Simulation summary

VGe2 in P6222 was studied in MACE-MPA-0 (machine-learned potential), where its volume equals 14.6 Å³/atom. Ag7Cu2 in No. 162 (at 6 GPa) was studied in r²SCAN, where its volume equals 15.3 Å³/atom. S6TiW2 in No. 187 was studied in GFN1-xTB (tight binding) (remark: doubtful: it relaxed to a cell whose proportions differ from the given one's by over 8%), where its volume equals 17.3 Å³/atom. Within r²SCAN+D3(BJ), AsO2 in No. 229 is found to have a volume of 11.1 Å³/atom. Experimentally, AsO2 (Pnma) has a volume of 13.63 Å³/atom (diffraction). Within GGA-PBEsol, Fe2InSi in No. 123 is found to have a volume of 12.6 Å³/atom. MgZr2Pt4Zn in R3m (R3m order with 50% unlike pairs) was studied in SevenNet-0 (machine-learned potential), where its volume equals 17.7 Å³/atom. As2GeTe4 in No. 166 (biaxially strained by +1% in the (0001) plane) was studied in r²SCAN+rVV10, where its volume equals 28.0 Å³/atom. HfN4ScZr2 in No. 10 was studied in SevenNet-l3i5 (machine-learned potential), where its volume equals 11.9 Å³/atom.